With HSE06, we obtain for Bi₂InO₄F [C2/m] an absorption edge at α = 10 μm⁻¹ of 4.401 eV, a reflectivity at 589 nm of 15.81 %, a n at 589 nm of 2.320, an imaginary part of the refractive index at 589 nm of 0.000, a n at 193 nm of 2.414 and an imaginary part of the refractive index at 193 nm of 1.430.
With r2SCAN, we obtain for Au₄Si [I-42m] (remark: doubtful) a c-axis length of 5.539 Å.
Calculations on P₄Te₃ [R-3m] with WC yield a calculated electronic band gap of 0.00 eV.
With r2SCAN, we obtain for Ga₄SbBi₃ [P-43m] a ρ of 6.834 g/cm³, a mean nearest-neighbour (NN) spacing of 2.707 Å, a unit-cell parameter a of 6.297 Å and a ⟨dNN⟩ (Sb site, 4-fold coordination) of 2.687 Å.
Calculations on MoCoNi2Si5 [Imm2] with PET-OMat-S (machine-learned potential) yield a K0 of 158 GPa.
With HSE06, we obtain for CoIr₂Ni₃Si₆ [P4mm] a density of states within about 0.4 eV of the Fermi energy of 0.292 states/eV per atom.
With r2SCAN, we obtain for Au₂HgSnS₂Te₂ [Fmm2] a ρ of 7.498 g/cm³, a lattice parameter b of 8.837 Å and a ⟨dNN⟩ (Au site, 4-fold coordination) of 2.631 Å.
Calculations on NiMo5Ir2 [P-4m2] with r2SCAN yield an E_f of -0.06 eV atom⁻¹.
With PBEsol, we obtain for Nb₅Cr [Cmmm] ((001)-plane biaxial strain: -2%) a volume of 16.1 Å3/atom.
Calculations on indium tungstate (In₂W₃O₁₂) [Pbcn] with DD-r2SCANH yield a calculated electronic band gap of 8.10 eV.
With optPBE-vdW, we obtain for ScSeCl [Pmmn] an isotropic shear modulus μ (Hill approximation) of 17.19 GPa, a Young's modulus E in the Hill approximation of 43.01 GPa and an isotropic Poisson ratio (VRH) of 0.251.
With PET-MAD-S 1.6+D3(BJ) (machine-learned potential), we obtain for tin monoxide (SnO) [Pmn2₁] (+2.25% shear deformation between [100] and [001]) an energy relative to the unstrained structure of 0.885 meV atom⁻¹ and a τ_shear of 0.628 GPa.
Calculations on BaSrCa₂Zn₄Sn₄ [C2/m] with PET-MAD-S 1.6 (machine-learned potential) yield a volume of 27.3 Å3/atom.
Calculations on Nb4ZnC2As [P-6m2] with PET-OMAD-S (machine-learned potential) yield an E_f of -0.56 eV atom⁻¹.
Calculations on SrCuSn [P63/mmc] with HSEsol yield a calculated electronic band gap of 0.00 eV.
Experimentally, Mo (Im-3m) has a band gap of 0 eV (a metal, no gap). With TPSS, we obtain for face-centered cubic molybdenum a calculated electronic band gap of 0.00 eV.
Calculations on MgZn₂O₃ [P3m1] (+2.4% strain along [11-20], no Poisson relaxation) with r2SCAN yield a mean nearest-neighbour (NN) spacing of 1.986 Å, a minimum first-shell coordination distance d_min of Mg of 1.975 Å and a largest Mg–ligand distance in the first coordination shell of 1.997 Å.
With M06-HF, we obtain for InGa₂Al₂P₅ [C222₁] a calculated electronic band gap of 5.95 eV.
In the lab, unstrained V5S4 (I4/m) shows a = 8.988, c = 3.224 Å (diffraction). With r2SCAN, we obtain for V₅S₄ [I4/m] (uniaxial strain ∥ [001]: +1%) a unit-cell parameter a of 8.919 Å, a c-axis length of 3.199 Å, a ρ of 4.998 g/cm³, a mean nearest-neighbour (NN) spacing of 2.341 Å, a minimum first-shell coordination distance d_min of V of 2.323 Å and a largest V–ligand distance in the first coordination shell of 2.619 Å.
Calculations on Zr₂Ti₄GeAs₂ [Amm2] (P = 3 GPa) with r2SCAN yield a density of states within about 0.2 eV of the Fermi energy of 0.427 states/eV per atom.
Calculations on Ru₃Al₂Si [Cmmm] with SCAN+rVV10 yield an E_f of -0.88 eV atom⁻¹.
With HSE06, we obtain for Ag4TeS5 [I4/m] (at 7.5 GPa) a calculated electronic band gap of 0.00 eV.
With HSE06, we obtain for Ga₃TiSn₂N₂ [P3m1] a calculated electronic band gap of 0.00 eV.
With HSE06, we obtain for HfZrMo₂Si₂ [Pmn2₁] a volume of 16.5 Å3/atom.
Calculations on AuCu₂Al₃ [P4/mmm] with SevenNet-0 (machine-learned potential) yield an E_f of -0.24 eV atom⁻¹.
Calculations on Nb3Zr3VBi2 [P-62m] with PBEsol yield a density of states within about 0.2 eV of the Fermi energy of 1.059 states/eV per atom.
With v2-sregTM, we obtain for Sc₃O [P6₃22] a calculated electronic band gap of 0.00 eV.
Calculations on TeOCl₄ [I4/m] (fixed WOCl₄ cell) with rev-vdW-DF2 yield an isotropic shear modulus μ (Hill approximation) of 16.17 GPa, a Young's modulus E in the Hill approximation of 40.32 GPa and an isotropic Poisson ratio (VRH) of 0.247.
Calculations on KTiF₂Cl₂ [P4/mmm] with PBEsol+DMFT yield a maximum PM-phase persistent d-shell moment of 0.980 Bohr magnetons and a largest instantaneous d-shell magnetic moment of 1.259 Bohr magnetons.
Calculations on CaBNO₅ [P3₁21] with SevenNet-l3i5 (machine-learned potential) yield a volume of 10.0 Å3/atom.
Calculations on Mg₂Ta₂O₇ [C2/m] with HSE06 yield a calculated electronic band gap of 5.44 eV.
Calculations on Rh₂CoPb [I4/mmm] with PBEsol yield a longitudinal sound speed in the polycrystalline material of 4.559 km/s, an aggregate shear-wave velocity VS of 2.134 km/s and a Debye temperature ΘD from the average sound velocity of 290.6 K.